formula & symmetry & case & theory & average volume per atom [Å³/atom] & experiment \\
\hline
NaInS$_2$ & No. 156 & - & SOGGA & 23 & NaInS2 (R-3m): volume 20.76 Å³/atom (diffraction) \\
Zr$_4$InAl & No. 187 & - & r2SCAN & 21 & - \\
1T-HfSe$_2$ & - & - & r2SCAN+D3(BJ) & 25 & - \\
Y2LuAlO6 & R-3 & - & SevenNet-l3i5 (machine-learned potential) & 12 & - \\
Ge$_2$N$_2$O & No. 44 & biaxially strained by -0.8% in the (001) plane & PBEsol & 14 & unstrained Ge2N2O (Cmc21): volume 13.68 Å³/atom (diffraction) \\
hexagonal YSi$_2$ & - & - & r2SCAN & 19 & volume 17.53 Å³/atom (diffraction) \\
SrGeAs$_2$O$_8$ & No. 12 & - & LDA & 13 & - \\
LaGeNO$_2$ & No. 74 & - & r2SCAN & 12 & - \\
AgPtCu$_4$ & No. 216 & - & TPSS & 13 & - \\
CaCdF$_4$ & No. 123 & - & vdW-DF-cx & 13 & - \\
MnO & F-43m & - & HISS & 14 & MnO (Fm-3m): volume 10.99 Å³/atom (diffraction) \\
LiNa$_2$SbSeS$_3$ & No. 8 & - & r2SCAN+SOC & 24 & - \\